DFT results

Al1 Cu1 Ni2 (P4/mmm) | HSE06 (remark: doubtful: it includes the strain energy of another functional's geometry) | formation energy per atom: -0.39 eV/atom [observed: Al1 Cu1 Ni2 (alloy, Pm-3m): formation enthalpy -155.6 kJ/mol (high-temperature direct reaction calorimetry)]